Calculated properties

| Crystal | Symmetry | Case | Method | Bulk modulus [GPa] | lab value |
|---|---|---|---|---|---|
| FeNi2 | Cmcm, #63 | - | r²SCAN | 204 | - |
| HfPdAuAl | F-43m, #216 | non-spin-polarized | r²SCAN | 164 | - |
| CeCrCoB6 | Imm2, #44 | - | r²SCAN | 237 | - |
| Mn2MoF7 | Cc, #9 | - | r2SCAN+U | 51 | - |
| NaCuO2 | C2/m | - | r2SCAN+U | 73 | - |
| Zr2Mn3Bi | P6_3/mmc, #194 | - | r²SCAN | 88 | - |
| bunsenite (nickel(II) oxide) | - | - | r2SCAN+U | 213 | bulk modulus = 170.4 GPa (rhombohedrally distorted rock salt, single crystal, single-crystal x-ray diffraction under pressure) |
| pyrochlore sodium antimonate | - | - | r²SCAN | 127 | - |
| Mn3Cu4Si | P-6m2, #187 | - | r²SCAN | 119 | - |
| NaAsSe2 | Pc, #7 | - | r2SCAN+rVV10 | 21 | - |
| LiGeTe2 | P-1, #2 | - | r2SCAN+rVV10 | 22 | - |
| TaReB | Pmma, #51 | - | r²SCAN | 330 | - |